{"formula": "3R-InAgO2", "case": "-0.5% biaxial strain in the (0001) plane", "xc": "DFT-PBEsol", "cell volume per atom [Å^3/atom]": 14.5, "observed": "unstrained InAgO2 (R-3m): volume 14.63 Å³/atom (diffraction)"}
{"formula": "wurtzite ZnO", "sg": "P6_3mc, hexagonal", "case": "+0.8% biaxial strain in the (0001) plane", "xc": "DFT-PBEsol", "cell volume per atom [Å^3/atom]": 12.0, "observed": "unstrained ZnO (P63mc): volume 11.80 Å³/atom (diffraction)"}
{"formula": "ZrInN2", "sg": "P4/nmm", "case": "2 + 2 superlattice", "xc": "DFT-PBEsol", "cell volume per atom [Å^3/atom]": 12.2}
{"formula": "wurtzite CdSe", "sg": "P6_3mc, hexagonal", "case": "at 3 GPa", "xc": "PET-OMAD-S (machine-learned potential)", "cell volume per atom [Å^3/atom]": 26.7, "observed": "CdSe (P63mc) at ambient pressure: volume 28.05 Å³/atom (diffraction)"}
{"formula": "B1 ScS", "xc": "PW91", "cell volume per atom [Å^3/atom]": 17.7, "observed": "volume 17.23 Å³/atom (diffraction)"}
{"formula": "IrSe2", "sg": "P4_2/mnm, tetragonal", "xc": "PET-MAD-S 1.6 (machine-learned potential)", "cell volume per atom [Å^3/atom]": 20.5, "observed": "IrSe2 (Pnma): volume 19.35 Å³/atom (diffraction)"}
{"formula": "ZnBeSe2", "sg": "R3m, rhombohedral", "case": "+1.5% biaxial strain in the (0001) plane", "xc": "DFT-r2SCAN", "cell volume per atom [Å^3/atom]": 20.4}
{"formula": "Ti2CuAg", "sg": "P4/mmm", "xc": "vdW-DF", "cell volume per atom [Å^3/atom]": 16.4}
{"formula": "Ga4Sb3As", "sg": "P-43m, cubic", "xc": "DFT-PBE", "cell volume per atom [Å^3/atom]": 28.4}
{"formula": "IrRuGeSi", "sg": "P4mm, tetragonal", "xc": "MACE-MPA-0 (machine-learned potential)", "cell volume per atom [Å^3/atom]": 13.6}
{"formula": "graphite (C)", "sg": "P6_3/mmc, hexagonal", "case": "+2.4% biaxial strain in the (0001) plane", "xc": "rev-vdW-DF2", "cell volume per atom [Å^3/atom]": 9.1, "observed": "unstrained C (P63/mmc): volume 8.82 Å³/atom (diffraction)"}
{"formula": "InLiO2", "sg": "I4_1/amd, tetragonal", "xc": "DFT-PBE", "cell volume per atom [Å^3/atom]": 11.4}
{"formula": "LuAuGe", "sg": "P63mc", "case": "at 12 GPa", "xc": "RPBE", "cell volume per atom [Å^3/atom]": 19.0, "observed": "LuAuGe (P63mc) at ambient pressure: volume 19.68 Å³/atom (diffraction)"}
{"formula": "Zn2HgS3", "sg": "P3m1, trigonal", "xc": "DFT (LDA)", "cell volume per atom [Å^3/atom]": 20.4}
{"formula": "bcc Tl", "xc": "DFT-PBEsol", "cell volume per atom [Å^3/atom]": 28.6, "observed": "volume 29.25 Å³/atom (diffraction)"}
{"formula": "MoNb", "sg": "Cmme, orthorhombic", "xc": "DFT-PBEsol", "cell volume per atom [Å^3/atom]": 16.3}